With r2SCAN meta-GGA, we obtain for chalcopyrite copper indium sulfide (I-42d) an energy of formation of -0.64 eV/atom. Measurements on it find a formation enthalpy of -221.7 kJ/mol.
With r2SCAN meta-GGA, we obtain for hexagonal yttrium copper silicide YCuSi (P63/mmc) an energy of formation of -0.74 eV/atom.